Formula, Symmetry, Theory, Result, measured
chalcopyrite zinc silicon nitride, -, AFQMC on the volume (with the RPA's size correction), volume by AFQMC 10.29 Å³ per atom; correction by AFQMC to the volume 0.6 %; bulk modulus by AFQMC 217 GPa, -
ScTl2KF6, Fm-3m, AFQMC on the volume (with the RPA's size correction and r2SCAN's curve), volume by AFQMC 18.23 Å³ per atom; bulk modulus by AFQMC 44 GPa, -
antiperovskite rubidium auride oxide, Pm-3m, AFQMC on the volume (with the RPA's size correction and r2SCAN's curve), volume by AFQMC 33.17 Å³ per atom; bulk modulus by AFQMC 18 GPa, volume = 33.29 Å³/atom (diffraction)
NbAlCaSrO6, R3, AFQMC on the volume (with the RPA's size correction), volume by AFQMC 11.48 Å³ per atom; correction by AFQMC to the volume 0.1 %; bulk modulus by AFQMC 184 GPa, -
YThAu2InSn, P-4m2, AFQMC on the volume (with the RPA's size correction and r2SCAN's curve), volume by AFQMC 25.62 Å³ per atom; bulk modulus by AFQMC 102 GPa, -
CsPF6, F-43m, AFQMC on the volume (with the RPA's size correction), volume by AFQMC 21.35 Å³ per atom; correction by AFQMC to the volume -4.2 %, -
RaRbAs, F-43m, AFQMC on the volume (with the RPA's size correction), volume by AFQMC 43.42 Å³ per atom; correction by AFQMC to the volume -1.8 %; bulk modulus by AFQMC 21 GPa, -
α-beryllium dihydride, Ibam, AFQMC on the volume (with the RPA's size correction and r2SCAN's curve), volume by AFQMC 7.73 Å³ per atom, volume = 8.09 Å³/atom (diffraction)
Th2BaO2N2, R-3m, AFQMC on the volume (with the RPA's size correction), volume by AFQMC 17.72 Å³ per atom; correction by AFQMC to the volume -0.3 %; bulk modulus by AFQMC 135 GPa, -
VAl3O7, R3m, AFQMC on the volume (with the RPA's size correction), volume by AFQMC 11.03 Å³ per atom; correction by AFQMC to the volume 0.9 %; bulk modulus by AFQMC 161 GPa, -
W2AlLiN4, Pnnm, AFQMC on the volume (with the RPA's size correction), volume by AFQMC 9.02 Å³ per atom; correction by AFQMC to the volume -0.4 %; bulk modulus by AFQMC 273 GPa, -
yttrium monoaluminate perovskite, -, AFQMC on the volume (with the RPA's size correction), volume by AFQMC 10.21 Å³ per atom; correction by AFQMC to the volume 0.3 %; bulk modulus by AFQMC 206 GPa, bulk modulus = 192 GPa (isothermal equation of state from diffraction to 8.8 GPa); YAlO3 (P63/mmc): volume = 12.34 Å³/atom (diffraction)
zircon-type LuPO4, I41/amd, AFQMC on the volume (with the RPA's size correction and r2SCAN's curve), volume by AFQMC 11.59 Å³ per atom, volume = 11.40 Å³/atom (diffraction)
Zr2MgYSrN5, R3m, AFQMC on the volume (with the RPA's size correction), volume by AFQMC 13.28 Å³ per atom; correction by AFQMC to the volume -0.6 %; bulk modulus by AFQMC 169 GPa, -
Be2Mg2ON2, R-3m, AFQMC on the volume (with the RPA's size correction), volume by AFQMC 8.12 Å³ per atom; correction by AFQMC to the volume 0.7 %; bulk modulus by AFQMC 183 GPa, -
RbRa4B3N6, Im-3m, AFQMC on the volume (with the RPA's size correction), volume by AFQMC 20.18 Å³ per atom; correction by AFQMC to the volume -1.3 %; bulk modulus by AFQMC 62 GPa, -
Ge, P43212, AFQMC on the volume (with the RPA's size correction), volume by AFQMC 20.41 Å³ per atom; correction by AFQMC to the volume -2.3 %; bulk modulus by AFQMC 67 GPa, "volume = 20.45 Å³/atom (diffraction), bulk modulus = 76 GPa (Ge-III, st12, pressure derivative fixed at 5, compression)"
BaKAs, F-43m, AFQMC on the volume (with the RPA's size correction), volume by AFQMC 39.16 Å³ per atom; correction by AFQMC to the volume -1.1 %; bulk modulus by AFQMC 24 GPa, -
ZrGeSiO6, P312, AFQMC on the volume (with the RPA's size correction and r2SCAN's curve), volume by AFQMC 9.89 Å³ per atom; bulk modulus by AFQMC 253 GPa, -
HgCs2Te, Fm-3m, AFQMC on the volume (with the RPA's size correction), volume by AFQMC 43.89 Å³ per atom; correction by AFQMC to the volume 1.2 %; bulk modulus by AFQMC 14 GPa, -
potassium cyanide, R3m, AFQMC on the volume (with the RPA's size correction and r2SCAN's curve), volume by AFQMC 18.76 Å³ per atom, -
ordered Hg0.5Cd0.5O, R-3m, AFQMC on the volume (with the RPA's size correction), volume by AFQMC 16.41 Å³ per atom; correction by AFQMC to the volume 1.8 %; bulk modulus by AFQMC 81 GPa, Hg0.5Cd0.5O (C2/m): volume = 15.04 Å³/atom (diffraction)